Computed values

Q: What does DFT-PBEsol give for Cs2ZrF6 in P-3m1?
A: The lattice constant a is 6.341 Å, the lattice constant c is 4.976 Å, the density is 4.513 g/cm³, the mean distance to the nearest neighbour is 2.248 Å and the mean distance from Cs to its 12 nearest neighbours is 3.191 Å.
In the lab, it shows a = 6.41, c = 5.01 Å (diffraction).

Task: estimate the DFT-r2SCAN result for the Sb(Si) defect (site 3 of 3) in ordered Ge₀.₆₂₅Si₀.₃₇₅ in P3m1 (16.7% Sb-doped).
Answer: lattice constant a 3.967 Å, lattice constant c 13.36 Å, mean distance from the doped site to its 4 nearest neighbours 2.684 Å and change in volume per atom 5.279 %

Q: What does DFT-r2SCAN give for lead tin sulfide (Pb₄SnS₅) in Immm?
A: The lattice constant a is 4.202 Å, the lattice constant b is 5.946 Å and the lattice constant c is 21.02 Å.

Q: What does DFT-PBEsol give for ordered Ge₀.₂₅Si₀.₇₅ in R3?
A: The lattice constant a is 6.702 Å and the lattice constant c is 19.18 Å.

Task: estimate the DFT-r2SCAN result for bismuth ruthenium oxide (BiRuO₃) in R3c.
Answer: lattice constant a 5.749 Å and lattice constant c 12.72 Å

Task: estimate the DFT-PBEsol result for tantalum vanadium oxide (TaVO₄) in Cmmm.
Answer: lattice constant a 6.549 Å, lattice constant b 6.653 Å and lattice constant c 2.993 Å

Task: estimate the DFT-PBE result for the P(Ge) defect (site 1 of 5) in ordered Ge₀.₈Si₀.₂ in I4̄m2 (1 in every 40 substituted).
Answer: lattice constant a 4.036 Å, lattice constant c 28.41 Å, mean distance from the doped site to its 4 nearest neighbours 2.389 Å and change in volume per atom -0.117 %

Q: What does DFT-r2SCAN give for the Pb(Ga) defect (site 3 of 3) in ordered Ga₀.₇₅Al₀.₂₅As₀.₅P₀.₅ in P1 (1 in every 12 substituted)?
A: The lattice constant a is 3.964 Å, the lattice constant b is 6.873 Å, the lattice constant c is 6.890 Å, the mean distance from the doped site to its 4 nearest neighbours is 2.725 Å and the change in volume per atom is 2.753 %.

Task: estimate the DFT-PBE result for epsilon-dititanium nitride in P4₂/mnm.
Answer: lattice constant a 4.953 Å, lattice constant c 3.033 Å, density 4.898 g/cm³, mean distance to the nearest neighbour 2.079 Å and shortest distance between two atoms 2.079 Å
When Ti2N (P42/mnm) is measured, a = 4.945, c = 3.034 Å (rutile) and the density is 4.913 g/cm³ (X-ray density).

Task: estimate the DFT-PBE result for the Ga(Si) defect in ordered TaSi₀.₅Ge₀.₅ in Imm2 (1 in every 8 substituted).
Answer: lattice constant a 3.231 Å, lattice constant b 8.212 Å, lattice constant c 5.010 Å, mean distance from the doped site to its 12 nearest neighbours 2.885 Å and change in volume per atom 0.150 %

Task: estimate the DFT-PBE result for indium gallium nitride (InGa₅N₆) in Cm.
Answer: lattice constant a 12.12 Å, lattice constant b 3.273 Å, lattice constant c 7.797 Å, density 6.090 g/cm³, mean distance to the nearest neighbour 1.978 Å and β of the conventional cell 105.1 °

Q: What does DFT-PBE give for Cd₃SSeTe in P1?
A: The lattice constant a is 4.416 Å, the lattice constant b is 7.664 Å and the lattice constant c is 11.72 Å.

Q: What does r²SCAN+D3(BJ) give for the Nb(Ti) defect in titanium molybdenum sulfide (TiMoS₄) in P6̄m2 (1 in every 4 substituted)?
A: The lattice constant a is 3.244 Å, the lattice constant c is 12.18 Å, the mean distance from the doped site to its 6 nearest neighbours is 2.433 Å and the change in volume per atom is 0.329 %.

Task: estimate the DFT-PBEsol result for chalcopyrite zinc germanium arsenide in I4̄2d (ε_biaxial = +3%, strain plane (001)).
Answer: lattice constant a 5.829 Å and lattice constant c 10.87 Å
Experiment gives unstrained ZnGeAs2 (chalcopyrite, I-42d) a = 5.672, c = 11.153 Å (298 K).

Q: What does PBE+D3(BJ) give for InGaS2 in P-6m2?
A: The lattice constant a is 3.735 Å and the lattice constant c is 15.71 Å.

Q: What does DFT-PBEsol give for Bi substituting for Sb in CuMnSb in I-4m2 (1 in 8)?
A: The lattice constant a is 4.254 Å, the lattice constant c is 5.974 Å, the mean distance from the doped site to its 4 nearest neighbours is 2.648 Å and the change in volume per atom is 1.123 %.